{"compound": "SnCu2BeTe4", "space_group": "I-4", "method": "SCAN+rVV10", "remark": "doubtful: the gap is so narrow that the bands may be crossed or inverted", "calculated band gap [eV]": 0.06}
{"compound": "Mg2TaN3", "space_group": "C2/c", "method": "DD-r2SCANH", "calculated band gap [eV]": 3.17}
{"compound": "rhombohedral indium(II) selenide", "system": "uniaxial strain ∥ [1-100]: +3%", "method": "r2SCAN+rVV10", "calculated band gap [eV]": 0.56, "lab value": "unstrained InSe (R3m): band gap 1.35 eV (at an unstated temperature, from exciton peaks in transmission)"}
{"compound": "InHfTaC", "space_group": "P-6m2", "system": "lattice parameters set to TaNbInC values", "method": "PBEsol", "calculated band gap [eV]": 0.00}
{"compound": "Zn2Al", "space_group": "Cmmm", "system": "on the lattice of Ag2Al", "method": "r2SCAN+D3(BJ)-ATM", "calculated band gap [eV]": 0.00}
{"compound": "Sc2CuO", "space_group": "R3m", "system": "-1.5% isotropic strain within the (0001) plane", "method": "HSE06", "calculated band gap [eV]": 0.00}
{"compound": "BaAsSi", "space_group": "P-6m2", "method": "AM05", "calculated band gap [eV]": 0.00}
{"compound": "ordered Sn0.5Ge0.5O2", "space_group": "P-421m", "method": "HSE06", "calculated band gap [eV]": 3.02}
{"compound": "ordered PbGe0.5Sn0.5", "space_group": "Pmm2", "method": "HSE06", "calculated band gap [eV]": 0.00}
{"compound": "ZnZr2N", "space_group": "R3m", "system": "on the lattice of MgZr2N", "method": "HSE06", "calculated band gap [eV]": 0.00}
{"compound": "ScTiP", "space_group": "P4/nmm", "method": "HSE06", "calculated band gap [eV]": 0.00}
{"compound": "PtCu3", "space_group": "I4/mmm", "method": "WC", "calculated band gap [eV]": 0.00, "lab value": "PtCu3 (disordered fcc (A1), Fm-3m): band gap 0 eV (metallic, no gap)"}
{"compound": "Hg2ZnCdSTe3", "space_group": "Amm2", "system": "-2.4% isotropic strain within the (001) plane", "method": "B3PW91", "calculated band gap [eV]": 0.97}
{"compound": "HfSiO4", "space_group": "P63mc", "method": "GW (G0W0@HSE06)", "calculated band gap [eV]": 7.48, "lab value": "HfSiO4 (amorphous): band gap 6.0 eV"}
{"compound": "YAgAl", "space_group": "P-6m2", "method": "optB86b-vdW", "calculated band gap [eV]": 0.00}
{"compound": "Na2KCsTe2", "space_group": "P4mm", "system": "+1.2% isotropic strain within the (110) plane", "method": "HSE06", "calculated band gap [eV]": 2.60}